At the r2SCAN meta-GGA level, YRhGa (Pnma) shows a mean atomic volume of 18.8 Å3/atom.

At the r²SCAN+DMFT at 600 K with a fixed double counting level, Al3Mn (I4/mmm) shows a share of the density of states projected onto magnetic ions at the poorer gap edge in dynamical mean-field theory (0 if there is no gap or a wide band sets it) of 0.00 %.

According to r2SCAN meta-GGA, Li2O (Pnma) has a mean atomic volume of 7.6 Å3/atom. Measurements on Li2O (Fm-3m) find a volume of 8.26 Å³/atom (diffraction).

At the r²SCAN+U level, NiO2H (Cm) shows a total magnetic moment per atom of 0.25 μ_B/atom.

According to r2SCAN meta-GGA, LaRh3PtB (P6/mmm) has a density of 11.40 g/cm³, a signed distance to the hull of all other phases (positive above) of -7 meV per atom, a cohesive energy of the solid of 6.07 eV atom⁻¹ and a DOS(E_F) of 0.80 per eV per atom.

According to r2SCAN meta-GGA, the (11-23) Sn3Ni8Mn5 surface (R-3m) has a surface energy of 1.58 J/m2.

According to GW (G₀W₀@HSE06), ordered ZnSe0.5S0.5 (P-4m2) has a calculated bandgap energy of 3.41 eV.

At the r2SCAN meta-GGA level, calcium-ferrite-type Ga2CaO4 (Pnma) shows an E_f of -2.45 eV atom⁻¹.

At the r2SCAN meta-GGA level, TaTiC2 (R-3m) shows an E_f of -0.89 eV atom⁻¹.

According to a constant relaxation time in r²SCAN with spin-orbit coupling, half-Heusler TiPtGe (F-43m) (temperature: 300, doping: 20) has a Seebeck coefficient at 300 K and an electron concentration of 10²⁰ cm⁻³ in the constant relaxation time approximation of -161 μV/K and a S (p-type, 10²⁰ cm⁻³, 300 K, constant τ) of 198 μV/K.

According to r²SCAN+rVV10, MnC4N4H20Te2 (C2/c) has a density of 2.37 g/cm³, a signed distance to the hull of all other phases (positive above) of 59 meV per atom and a cohesive energy of the solid of 3.65 eV atom⁻¹.

At the r2SCAN meta-GGA level, RuLuGe2 (Pbam) shows a total magnetic moment per atom of 0.00 μ_B/atom.

At the r2SCAN meta-GGA level, the (112) Ba2O5S surface (I4/mcm) shows a VBM depth below vacuum of 3.65 eV.

At the r2SCAN meta-GGA level, GaZnCu2La (P4/nmm) (non-spin-polarized) shows a density of 7.32 g/cm³, a cohesive energy of the solid of 3.57 eV atom⁻¹ and a DOS(E_F) of 0.61 per eV per atom.

According to AFQMC on cohesion (against r²SCAN), CaGeN (C2/m) has an auxiliary-field quantum Monte Carlo correction to the cohesive energy of -0.07 eV atom⁻¹.

According to r2SCAN meta-GGA, Al2CoFe (P4/mmm) has a highest magnetic moment on any atom of 1.74 μ_B, a magnetization of 0.21 T and an absolute spin polarisation at the Fermi level of 56 %.

At the r2SCAN meta-GGA level, the (11-20) BeCaPH surface (P3m1) shows a VBM depth below vacuum of 4.74 eV.

According to r2SCAN meta-GGA, NbAcO4 (I41/a) has a total magnetic moment per atom of 0.00 μ_B/atom.

At the derived from r²SCAN and from the RPA on formation and cohesion (on r²SCAN's orbitals) level, Ir3Si2 (P-3m1) shows an absolute difference between the RPA and DFT formation energies of 0.10 eV atom⁻¹.

At the vdW-DF-cx level, In2Bi2Te5 (P-3m1) shows a total magnetic moment per atom of 0.00 μ_B/atom.

At the r2SCAN meta-GGA level, β-BeO2H2 shows a mean atomic volume of 7.3 Å3/atom. Experiment gives it a volume of 7.36 Å³/atom (50 K, diffraction).

At the r2SCAN meta-GGA level, the (112) RuSrO4 surface (I41/a) shows a surface energy of 0.55 J/m2.

At the a learned potential, harmonic, on a structure that the potential relaxed and DFT didn't level, ZnBeO2 (Pna21) shows a lowest Γ-point optical phonon frequency from a machine-learned potential (negative if imaginary) of 133 cm^-1, a ML-potential frequency of the top Gamma-point phonon excluding the LO shift of 833 cm^-1, a phonon ω_min over cell-doubling q (ML potential, < 0 if imaginary) of 100 cm^-1, a frequency of the most unstable phonon mode with a machine-learned interatomic potential (negative, or 0 if all modes are stable) of 0 cm^-1, a MLIP maximum phonon frequency of 958 cm^-1 and a mean phonon frequency ⟨ω⟩ (MLIP) of 475 cm^-1.

At the r2SCAN meta-GGA level, ZnCa2Ge3 (P63/mmc) shows a density of 4.52 g/cm³, a signed distance to the hull of all other phases (positive above) of 17 meV per atom, a cohesive energy of the solid of 3.45 eV atom⁻¹ and a DOS(E_F) of 0.11 per eV per atom.